Mn₂O(AsO₄) (C2/c) by r²SCAN+U => spin polarisation of a current along its best direction 0.0 %, largest altermagnetic splitting 0.00 eV, mean altermagnetic splitting 0.000 eV, lead of the best altermagnetic order over the best other -9.5 meV per magnetic atom
TlInBrCl (P21/m) by DD-RSH-CAM with spin-orbit coupling => calculated band gap 2.31 eV
D019 VCo₃ by r²SCAN => net magnetic moment 0.51 μB per atom
K₄Mn₃F₁₂ (potassium manganese fluoride) (I4/mmm) by r²SCAN+U => formation energy -2.98 eV per atom
BaCu2Zn3 (Cmcm) by r²SCAN => volume 18.5 Å³ per atom
ZnNiFe₄O₈ (zinc nickel iron oxide) (R3m) by r²SCAN => calculated band gap 0.84 eV [experiment: Ni0.5Zn0.5Fe2O4 (alloy, Fd-3m): optical gap 1.97 eV (ceramic, direct, sintered at 1000 C)]
W9Ir9B2 (Pmm2) by GGA-PBE => net magnetic moment 0.00 μB per atom
intermetallic NiBi₃ (Pnma) by r²SCAN+rVV10 => formation energy 0.01 eV per atom [experiment: formation enthalpy -8.001 kJ/mol, or -0.02073 eV/atom (298.15 K, solution calorimetry in liquid Bi)]
Na4Mn3Si2O9 (P-62m) by r²SCAN+U, by a search for non-collinear orders => net moment with spins free to turn 0.00 μB per formula unit
AcMnGe (actinium manganese germanide) (P4/nmm) by r²SCAN => net magnetic moment 0.00 μB per atom
GdCrB₄ (gadolinium chromium boride) (Cmmm) by r²SCAN => net magnetic moment 0.00 μB per atom
YH2BO4 (Fdd2) by HSE => calculated least direct gap 6.81 eV
TlFe₂OF₅ (Immm) by r²SCAN+U => largest atomic moment 3.84 μB, magnetisation 0.00 T, lead of parallel spins over the best other order -220 meV per magnetic atom
Co3GaGe2 (P6/mmm) by r²SCAN => volume 13.7 Å³ per atom
titanium silicon carbide MAX phase by r²SCAN => formation energy -0.93 eV per atom
K₃Fe₈F₂₄ (potassium iron fluoride) (Pm-3m) by r²SCAN+U+rVV10 => formation energy -2.69 eV per atom
intermetallic NaPt₂Ga (P6₃/mmc), no spin by r²SCAN => density 11.53 g/cm³, cohesive energy 4.23 eV/atom, states at Fermi level 0.32 per eV per atom
PbBiSe₂Br (C2/m) by r²SCAN+rVV10 => net magnetic moment 0.00 μB per atom
intermetallic GdSn₂ (Cmcm) by r²SCAN => volume 26.8 Å³ per atom
NaBiV2O6 (P4mm) by r²SCAN+rVV10 => bulk modulus 73 GPa
YRh₄B₄ (yttrium rhodium boride) (P4₂/nmc) by r²SCAN => volume 11.6 Å³ per atom [experiment: volume 11.59 Å³/atom (diffraction)]
CsLuSnS₄ (cesium lutetium tin sulfide) (C2/m) by r²SCAN+rVV10 => formation energy -1.41 eV per atom
intermetallic Hf₂MoRe₃ (R-3m) by r²SCAN => net magnetic moment 0.00 μB per atom
CuFeInO₄ (copper iron indium oxide) (Cm) by r²SCAN+U => formation energy -1.45 eV per atom
Cu₂MgMn₃O₈ (copper magnesium manganese oxide) (R-3m) by r²SCAN+rVV10 => density 5.30 g/cm³, energy above competing phases 16 meV/atom, cohesive energy 5.00 eV/atom
Fe2OF4·4H2O (C2/m), double counting: following, kelvin: 600 by PBEsol+DMFT at 600 K => magnetic ions' share of the states at the poorer edge of the gap by DMFT, taken as 0 if there is no gap or a wide band sets it 34 %
CsYCoO₄ (cesium yttrium cobalt oxide) (R-3) by r²SCAN+U => volume 19.8 Å³ per atom
Li3Fe2(PO4)3 (R-3) by r²SCAN+U => calculated band gap 2.62 eV
CsAgP2 (C2/m) by r²SCAN+rVV10 => formation energy -0.21 eV per atom
Eu₂ZnSb₂ (europium zinc antimonide) (Pmmn) by r²SCAN => formation energy -1.00 eV per atom
ZrNiSi (Pnma) by GGA-PBE => volume 15.1 Å³ per atom
Gd₆FeSb₂ (gadolinium iron antimonide) (P-62m) by GGA-PBE => calculated band gap 0.00 eV